DFT results

B₆N₅P (R3), ε_biax = -3.6% in the (0001) plane | GLLB-SC | electron effective mass m* 0.41 m0
InAuZnO₄ (R3m) | MACE-MPA-0 (machine-learned potential) | min. optical phonon freq. at Γ (imag. as negative) -122.7 1/cm
LaY (P3m1), +0.75% shear strain between [1-100] and [11-20] | DFT (r2SCAN) | N(E) within ~0.2 eV of E_F 1.494 states/eV per atom | E_strain 0.088 meV atom⁻¹ | τ 0.110 GPa
GeSc₂Se₂Te₂ (Imm2), -3% axial strain along [001] at fixed cross-section | DFT-PBE | E_strain 8.573 meV atom⁻¹ | uniaxial stress (tension positive) -3.660 GPa
CdHgSe₂ (P3m1), under +1.5% shear between [1-100] and [0001] | Stillinger-Weber (force field) | min. optical phonon freq. at Γ (imag. as negative) 58.76 1/cm
GeSb₂STe₃, 2D sheet, uniaxial strain of +3% in the sheet plane, transverse to the shortest primitive vector, no Poisson relaxation | GLLB-SC (remark: doubtful: the k-points may have missed a band edge, or a crossing of bands) | hole effective mass (harmonic mean over directions) 0.357 m0
WHfCN (P3m1) | DFT-PBEsol | cell volume per atom 11.0 Å^3/atom
indium trichloride, 2D sheet | DFT (r2SCAN) | average nearest-neighbor distance 2.537 Å | z_max − z_min of the atomic positions 2.893 Å | cell length a 6.466 Å | average of the 2 shortest interatomic distances from the Cl site 2.537 Å
orthorhombic tridymite (SiO2) (C2221), -1% biaxial strain in the (001) plane | DFT-PBE | electron effective mass m* 0.54 m0; vs observed: SiO2 (amorphous): electron mass = 0.5 m_e (film, tunnelling effective mass, thermally grown thin oxide, Fowler-Nordheim tunnelling)
Ir₃PtGe₄ (Pm) | PW91 | N(E) within ~0.2 eV of E_F 0.333 states/eV per atom
Li3Bi (P63/mmc), +2.4% uniaxial strain along [11-20] | vdW-DF-C09 | min. optical phonon freq. at Γ (imag. as negative) 35.50 1/cm
SnSi7 (R3) | DFT (LDA) | cell volume per atom 18.9 Å^3/atom
Ag2Cu2Cl3Br (Pmm2) | PBE+D3 (remark: doubtful: it includes the strain energy of another functional's geometry) | formation energy -0.36 eV per atom
WMoO6 (P21) | SevenNet-0 (machine-learned potential) | min. optical phonon freq. at Γ (imag. as negative) 40.91 1/cm
TiO2 (P3221), on the lattice of GeO2 | DFT-PBE | static dielectric constant κ 9.3; vs observed: unstrained TiO2 (rutile, P42/mnm): static permittivity = 96 (293 K, 1 kHz to 100 MHz)
TiRuO4 (P21/c) | DFT-PBEsol | net magnetic moment μ 0.09 Bohr magnetons per atom
ZrSiC₂ (P6₃mc) | DFT-PBEsol | computed VBM–CBM gap 0.78 eV
Cd₃HgS₂Se₂ (P3m1), ε_biax = +1% in the (0001) plane | DFT-PBE | E_strain 1.445 meV atom⁻¹ | mean in-plane stress (negative in compression) 0.816 GPa
Pd₄CaBaSb₄ (I4/mmm), same cell size and shape as BaCaPd₄As₄ | vdW-DF-C09 | computed VBM–CBM gap 0.00 eV
Sr2HfSnO6 (P4/m) | DFT-PBEsol | formation energy -2.93 eV per atom
GaScO3 (P3m1) | PBE+D3(BJ) | formation energy -2.65 eV per atom
ZnHfF6 (Fm-3m), -3.6% biaxial strain in the (110) plane | hybrid DFT (HSE06) | computed smallest direct gap 8.957 eV
hcp elemental tantalum (P6₃/mmc) | DFT (LDA) | cell volume per atom 17.6 Å^3/atom; vs observed: Ta (P-421m): volume = 18.41 Å³/atom (diffraction)
rutile ZnF2 (P42/mnm), +1.6% uniaxial strain along [100] | DFT-PBEsol | unit-cell parameter c 3.130 Å | calculated density 4.897 g cm⁻³ | average nearest-neighbor distance 2.034 Å | minimum distance from F to its nearest neighbors 2.034 Å | largest F–ligand distance in the first coordination shell 2.043 Å | mean ε_trans -0.678 %; vs observed: unstrained ZnF2 (P42/mnm): a = 4.715, c = 3.131 Å, density = 4.95 g/cm³ (298 K)
cadmium dichloride (P-3m1) | DFT (LDA) (remark: doubtful: it includes the strain energy of another functional's geometry) | formation energy -1.24 eV per atom; vs observed: CdCl2 (R-3m): formation enthalpy = -391.5 kJ/mol (298 K)
GeSiO₄ (Cmmm), -1.2% strain applied along the [001] axis | DFT-PBEsol | cell volume per atom 8.5 Å^3/atom
Hf₃SiO₈ (I-42m) | DFT-PBE (remark: doubtful: it includes the strain energy of another functional's geometry) | formation energy -3.35 eV per atom
cubic perovskite lanthanum aluminium oxide, -4.5% strain applied along the [111] axis | TPSS | E_strain 29.60 meV atom⁻¹ | uniaxial stress (tension positive) -19.49 GPa
Co₃Ti₃GeSi₂ (P-6) | DFT (LDA) | cell length a 5.962 Å | unit-cell parameter c 3.633 Å | calculated density 6.670 g cm⁻³ | average nearest-neighbor distance 2.373 Å | minimum distance from Si to its nearest neighbors 2.286 Å | largest Si–ligand distance in the first coordination shell 2.564 Å
Ni₂GeSi (P2₁) | BLYP (remark: doubtful: it includes the strain energy of another functional's geometry) | formation energy 0.00 eV per atom
WReS2Te2 (P3m1) | PBE+D3(BJ) | formation energy -0.27 eV per atom
4H-copper (P6₃/mmc) | GFN1-xTB (tight binding) | min. optical phonon freq. at Γ (imag. as negative) 48.19 1/cm